Simulation summary

Within DFT-r2SCAN, CeNa2O3 (C2/m) is found to have an atomic volume of 14.2 Å³/atom. EuPb2I6 (R-3m) was studied in r2SCAN+rVV10, where its atomic volume equals 42.8 Å³/atom. Within DFT-r2SCAN, RuMnTiHf (F-43m) is found to have an atomic volume of 15.3 Å³/atom. When NpBr3 (P63/m) is measured, the volume is 29.73 Å³/atom (diffraction). NpBr3 (P6_3/m) was studied in r2SCAN+U, where its atomic volume equals 30.8 Å³/atom. Experimentally, C3H9AlCl2OSi (P21/c) has a volume of 13.44 Å³/atom (176 K, diffraction). C3H9AlCl2OSi (P2_1/c) was studied in r2SCAN+rVV10, where its atomic volume equals 12.7 Å³/atom. PdNi3Mg3O8 (R-3m) was studied in r2SCAN+U, where its atomic volume equals 9.9 Å³/atom. MgCu6S6 (R-3m) was studied in DFT-r2SCAN, where its atomic volume equals 16.5 Å³/atom. Cs3Li2YBr9 (P-3m1) was studied in r2SCAN+rVV10, where its atomic volume equals 32.1 Å³/atom.